Formula, Space group, System, Functional, Remark, Theoretical bandgap energy [eV], experimental value
HfZr3N4, P-3m1, -, DFT (PBEsol), -, 0.0, -
double perovskite Sr2ZnWO6, "P21/c, No. 14", "uniaxial ε_[010] = +1.5%, ε_⊥ = 0", DFT (PBEsol), -, 3.0, -
CdWMoO6, -, nanosheet, DFT (LDA), -, 0.0, -
ZnCl2, -, "nanosheet, constrained to the NiCl2 lattice", HSEsol, -, 6.2, -
BAl5N5P, P3m1, +0.8% uniaxial strain along [0001], DFT (PBEsol), -, 1.3, -
TiMoS4, "P2/m, No. 10", "ε_biax = +3% in the (001) plane, all other strains zero", DFT (LDA), -, 0.0, -
ScP, P63/mmc, -, hybrid DFT (HSE06), -, 0.0, ScP (Fm-3m): band gap 1.1 eV (p to d gap)
arsenopyrite FeAsS, -, (100) in-plane biaxial strain of -1.5%, HSEsol, doubtful, 1.4, unstrained FeAsS (P21/c): band gap 0.78 eV
Sc2GaN3, "P-3m1, No. 164", constrained to the Sc2InN3 lattice, GW (G₀W₀@PBE), -, 1.8, -
In5AlP6, "Cm, No. 8", +3% [001] uniaxial strain, r²SCAN+D3(BJ), -, 1.3, -
FeSe, "Cmme, No. 67", -, DFT (LDA), -, 0.0, -
SrCo2ZrO6, P4/mmm, -, PBE+U, -, 1.0, -
PbTiO3, "R3m, No. 160", -, GW (G₀W₀@PBE), -, 3.9, -
CaMgSi, "Pnma, No. 62", (001) in-plane biaxial strain of -1.5%, hybrid DFT (HSE06), "doubtful: the step to a band edge, which was taken from another method's bands, may not hold here", 0.2, unstrained CaMgSi (Pnma): band gap 0.26 eV (photoemission)
TiGeO4, "Cmmm, No. 65", -, GW (G₀W₀@PBEsol), -, 2.8, -
trigonal Te, -, (0001) in-plane biaxial strain of -0.8%, RPBE, -, 0.0, "unstrained Te (hexagonal, P3121): band gap 0.33 eV"